Computed values

Formula; Space group; Case; lab value; Method; Remark; Result
tetragonal Sr₂TiMnO₆; P4/mmm; uniaxial strain ε = +2% along [100]; -; HSE03; not the ground state; magnetic moment per atom 0.30 μB per atom
ZnSnO2; P4mm; -; -; PBEsol+D3; -; orientationally averaged effective hole mass (harmonic average) 0.946 m_e
monoclinic HfMoZr₂S₈; C2/m; -; -; PBE; -; ⟨d_NN⟩ (Mo site, 6-fold coordination) 2.464 Å
hexagonal Ge₃Si; P6̄m2; -; -; PET-OMAD-S (machine-learned potential); -; average volume per atom 22.0 Å3/atom
platinum disulfide (PtS₂); -; two-dimensional crystal; -; HSEsol; -; calculated minimum direct energy gap 2.699 eV
Ta2Ti2CN3; Cm; -; -; LDA; -; average volume per atom 11.6 Å3/atom
monoclinic cobalt chloride (CoCl₂); C2/m; -; CoCl2 (R-3m): optical gap = 3.35 eV (single crystal, charge-transfer absorption edge); HSE06; not the ground state; calculated VBM–CBM gap 3.90 eV
orthorhombic CuBiO₂; Immm; -0.75% biaxial strain parallel to (010); -; vdW-DF-C09; -; average volume per atom 16.2 Å3/atom
CsGaS₂-mC16; C2/c; uniaxial strain ε = -0.5% along [010]; -; PBE+D4; -; calculated VBM–CBM gap 3.12 eV
CdZnIn4O8; F-43m; -; -; PBE; doubtful: it includes the strain energy of another functional's geometry; ΔH_f -1.38 eV atom⁻¹
cubic tetranickel nitride (Ni₄N); P4̄3m; -; -; PBE; -; average volume per atom 10.8 Å3/atom
4H-germanium; -; -; Ge (Fd-3m): volume = 22.64 Å³/atom (298 K, diffraction); PBE; -; average volume per atom 23.8 Å3/atom
trigonal HfSi₃C₂Ge₂; P3m1; at 6 GPa; -; LDA; -; near-Fermi-level density of states (DOS, window half-width ≈ 0.2 eV) 0.409 states/eV per atom
monoclinic Al₂Sn₂O₇; C2/m; -; -; LDA; doubtful: it includes the strain energy of another functional's geometry; ΔH_f -2.29 eV atom⁻¹
CoZnO2; P3m1; no spin; -; PBEsol; -; "a 2.992 Å; lattice parameter c 5.563 Å; D_calc 6.019 g/cm³; mean nearest-neighbor separation 1.912 Å"
cubic sodium hexafluoroantimonate (NaSbF₆); Fm3̄m; uniaxial strain ε = +1.6% along [110]; unstrained NaSbF6 (Fm-3m): volume = 17.13 Å³/atom (diffraction); PET-OMAD-S+D3(BJ) (machine-learned potential); -; average volume per atom 18.3 Å3/atom